Calculated properties

Formula  Space group  System  experiment  Functional  Remark  Result
TiPdP  Pnma  (001) surface, 10.9 Å film  -  HSE12s  -  density of states within about 0.2 eV of the Fermi level 0.537 states/eV per atom
Cu₈Se  I4/mmm  (100) surface plane, 3.9 Å film  -  LDA  doubtful: the cells may differ in a second way, such as a distortion that only some of them made, so their differences needn't come from the stated change  work function 4.10 eV
Ag₅Al₃Sr₂  C222  -  -  r2SCAN  -  density of states within about 0.4 eV of the Fermi level 0.316 states/eV per atom
D019 SnTi₃  -  manganese incorporated on the tin sublattice (MnSn), 16.7% Mn  -  HSE06  doubtful: the cells may be in different spin or electronic states, so their differences needn't come from the stated change  density of states within about 0.4 eV of the Fermi level 0.459 states/eV per atom
ordered In₀.₇₅Ga₀.₂₅P  I4̄2m  neutral antisite gallium on the indium sublattice (GaIn) (site 1 of 2), 32-atom cell  In0.75Ga0.25P (P63mc): band gap 1.6 eV (nanostructure, 10 K, photoluminescence assigned to band-to-band emission)  SOGGA11-X  -  calculated widest gap near the Fermi level 3.211 eV; calculated gap between filled and empty levels 3.211 eV
RhTaO4  P2/c  (001) surface, 10.2 Å film  -  HSE06  -  ionization potential 6.88 eV
V3Al  Pm-3n  Re substituting for Al, 25% Re  -  PBEsol+DMFT  -  largest lasting moment of a d shell in the paramagnet 0.298 μB; largest instantaneous moment of a d shell 1.902 μB
AgAl₄Cu₃La₂  P4̄m2  gold incorporated on the silver sublattice (AuAg), 1 in 4  -  OFR2  doubtful: it includes the strain energy of another functional's geometry  substitution energy -1.03 eV
CoPt₂Rh  R3̄m  -  -  PBEsol+DMFT  -  largest lasting moment of a d shell in the paramagnet 1.149 μB; largest instantaneous moment of a d shell 1.719 μB; mass enhancement of the quasiparticles 2.051
NbO₃Sr  Pnma  -  -  r2SCAN  -  density of states within about 0.4 eV of the Fermi level 0.275 states/eV per atom
Sc5SbTe4  I4/m  Br substituting for Te, 1 in 12  -  r2SCAN+SOC  doubtful: it includes the strain energy of another functional's geometry  substitution energy 0.59 eV
KNO₂  P2₁/c  (001) surface plane, 6.7 Å film  -  HSE06  -  mean distance to the nearest neighbour 1.614 Å; distance between the film's outermost nuclei 5.165 Å; shortest distance between two atoms 1.234 Å